Simulation summary

* CrCoO3 (space group No. 161): DFT-PBE formation energy per atom -1.49 eV atom⁻¹
* gadolinium nickel borocarbide (space group No. 139): DFT-r2SCAN net magnetization 1.21 μ_B/atom; vs observed: saturation moment per atom 1.2 μB (single crystal, in a saturating field, 1.5 K, extraction magnetometry)